Q: What does r2SCAN+rVV10 give for K2NaAlP2 [Ibam]?
A: The atomic volume is 24.7 Å3/atom.

Task: estimate the PBEsol result for VAgAl [P4/nmm, no. 129].
Answer: bulk modulus B 137 GPa

Q: What does the study of adsorption in HSE06 (starting from r2SCAN's structures) give for the (210) facet of NbIrSi [Pnma, no. 62]?
A: The adsorption energy E_ads of H at the HSE06 level is -0.908 eV.

Task: estimate the r2SCAN result for ScMnSi [Pnma, no. 62].
Answer: maximum magnetic moment on an individual atom 3.36 μB, magnetisation μ_0M 0.00 T and unsigned degree of spin polarisation at E_F 0.00 %

Task: estimate the r2SCAN+rVV10 result for CuHg2InS4 [I-4].
Answer: formation energy -0.42 eV/atom

Task: estimate the HSE06 result for MnGe2O6 [P42/mnm, no. 136].
Answer: formation energy -1.67 eV/atom

Q: What does a hybrid's calculation of manganese's light (HSE06 ΔSCF on r2SCAN+U's structure, scaled to measurement) give for BaZnF4 [Cmc21] (remark: relaxed in a higher quartet, so perhaps too high)?
A: The luminescence energy of divalent manganese is 2.076 eV.

Task: estimate the r2SCAN result for the (10-12) facet of InZr3N2 [P63/mmc, no. 194].
Answer: E_surf 1.65 J m⁻²

Task: estimate the r2SCAN+rVV10 result for a neutral Se vacancy in Cu2CdSiTe2Se2 [Fmm2] (Se-rich).
Answer: formation energy E_f 2.70 eV

Task: estimate the HSE06 result for LiTlTi4(PO4)6 [R-3, no. 148].
Answer: calculated minimum direct energy gap 3.87 eV, bandgap calculated with spin–orbit coupling (SOC) 3.82 eV, calculated density 3.51 g/cm3 and energy relative to competing phases 18 meV per atom

Task: estimate the r2SCAN+rVV10 result for ScNiSi3 [Cmmm, no. 65].
Answer: formation energy -0.66 eV/atom

Q: What does r2SCAN+rVV10 give for wurtzite-stannite Ag2ZnGeS4?
A: The calculated density is 4.74 g/cm3, the energy relative to competing phases is 13 meV per atom and the cohesion energy is 3.51 eV/atom.
Measurements on Ag2ZnGeS4 (tetragonal) find a density of 4.6799 g/cm³ (calculated from X-ray lattice parameters).